DFT results

With evGW0@PBEsol, we obtain for In7Te10 [R32] a theoretical lowest direct bandgap of 1.833 eV.
With HSE06 hybrid DFT, we obtain for C3H6CrN2O6 [P21/m] a theoretical lowest direct bandgap of 2.876 eV and an orientationally averaged effective hole mass (harmonic average) of 5.007 m_0.
With HSE06 hybrid DFT, we obtain for Ga<sub>7</sub>N<sub>2</sub>P<sub>5</sub> [No. 119] a theoretical lowest direct bandgap of 1.242 eV and a median optical transition energy of 5.707 eV.
Calculations on InNaO<sub>2</sub> [No. 166] with HSE06@PBE yield a theoretical lowest direct bandgap of 3.567 eV. Experiment gives it a band gap of 3.9 eV (powder).
Calculations on Sr3Sb2O8 [R-3m] (-2% biaxial strain in the (0001) plane) with DFT (PBEsol) yield a theoretical lowest direct bandgap of 2.542 eV.
With optB88-vdW, we obtain for tetradymite-type Bi<sub>2</sub>Te<sub>2</sub>Se (-0.75% [1-100] uniaxial strain) a theoretical lowest direct bandgap of 0.258 eV. Measurements on unstrained Bi2Te2Se (kawazulite, rhombohedral tetradymite-type, R-3m) find a band gap of 0.3 eV (single crystal, 295 K, infrared reflectance with Kramers-Kronig analysis).
With HSE06 hybrid DFT, we obtain for PbO [No. 186] a theoretical lowest direct bandgap of 2.832 eV. As measured, PbO (P4/nmm) has a smallest direct gap of 2.84 eV (300 K, optical absorption).
With HSE06 hybrid DFT, we obtain for SnSi<sub>5</sub> [No. 21] a theoretical lowest direct bandgap of 1.008 eV.
Calculations on Sn6H16O4P2 [P-1] (+1.5% biaxial strain in the (100) plane) with optB88-vdW yield a theoretical lowest direct bandgap of 2.671 eV.
With DFT (PBEsol), we obtain for CdZn<sub>5</sub>S<sub>2</sub>Se<sub>4</sub> [No. 1] a theoretical lowest direct bandgap of 1.272 eV.
Calculations on FeSeO [No. 14] with HSE06 hybrid DFT yield a theoretical lowest direct bandgap of 3.017 eV.
With evGW0@PBEsol, we obtain for Sn<sub>4</sub>ZrS<sub>7</sub>Se<sub>3</sub> [No. 156] a theoretical lowest direct bandgap of 2.011 eV.
With HSE06 hybrid DFT, we obtain for alpha-AgGaO2 [R-3m] (-0.8% uniaxial strain along [0001]) a theoretical lowest direct bandgap of 3.570 eV, a ΔE vs. the undeformed cell of 1.035 meV atom⁻¹ and a stress along the uniaxial loading direction (positive for tension) of -3.315 GPa. When unstrained AgGaO2 (β, Pna21) is measured, the band gap is 2.1 eV.
With HSE06 hybrid DFT, we obtain for PbCd<sub>3</sub>S<sub>2</sub>Te<sub>2</sub> [No. 6] (same cell size and shape as Cd<sub>3</sub>HgS<sub>2</sub>Te<sub>2</sub>) a theoretical lowest direct bandgap of 1.589 eV.
Calculations on TaKO<sub>3</sub> [No. 62] (under 3 GPa) with PBEsol0 yield a theoretical lowest direct bandgap of 4.105 eV. Experimentally, TaKO3 (Pm-3m) at ambient pressure has a smallest direct gap of 4.35 eV (single crystal, spectroscopic ellipsometry).
With DD-r2SCANH, we obtain for PbCuSeF [No. 129] a theoretical lowest direct bandgap of 2.021 eV.
Calculations on PbLiRbF<sub>6</sub> [No. 149] (same cell size and shape as RbLiGeF<sub>6</sub>) with DFT (PBEsol) yield a theoretical lowest direct bandgap of 3.813 eV.
With HSE06+D3, we obtain for ordered Hf<sub>0.75</sub>Zr<sub>0.25</sub>S<sub>2</sub> [No. 166] (+2.4% [1-100] uniaxial strain) a theoretical lowest direct bandgap of 1.830 eV, an orientationally averaged effective hole mass (harmonic average) of 0.382 m_0, a ΔE vs. the undeformed cell of 5.327 meV atom⁻¹ and a stress along the uniaxial loading direction (positive for tension) of 3.118 GPa.
Calculations on Ga<sub>4</sub>In<sub>2</sub>SeS<sub>5</sub> [No. 8] ([010]–[100] shear strain: +1.8%) with GW (G0W0 from r2SCAN) yield a theoretical lowest direct bandgap of 2.275 eV.
With mBJ, we obtain for LaAlTiO5 [C2/c] (-3% biaxial strain in the (001) plane) a theoretical lowest direct bandgap of 4.235 eV.
Calculations on HgAg<sub>2</sub>SiSeTe<sub>3</sub> [No. 8] with BLYP yield a theoretical lowest direct bandgap of 0.146 eV.
Calculations on low cristobalite (SiO<sub>2</sub>) ([001]–[110] shear strain: +4.5%) with r2SCAN meta-GGA yield a theoretical lowest direct bandgap of 6.262 eV. In the lab, unstrained SiO2 (P42/mnm) shows an optical gap of 8.75 eV (single crystal, 290 K, optical absorption threshold).
Calculations on C<sub>26</sub>H<sub>28</sub>N<sub>4</sub>O<sub>2</sub> [No. 14] with HSE06+D3(BJ) (remark: doubtful: the cell isn't fully relaxed) yield a theoretical lowest direct bandgap of 2.822 eV.
With r2SCAN meta-GGA, we obtain for Si<sub>2</sub>CN<sub>4</sub> [No. 41] (+1% [010] uniaxial strain) a theoretical lowest direct bandgap of 4.931 eV.